ZnCdBe2S4 (space group P3m1, trigonal); DD-r²SCANH+SOC; calculated E_gap 3.58 eV
AgAlS2 (silver thioaluminate) (space group R-3m, rhombohedral); WC; mean atomic volume 19.5 Å³ per atom; vs lab value: AgAlS2 (P3m1): volume = 18.14 Å³/atom (diffraction)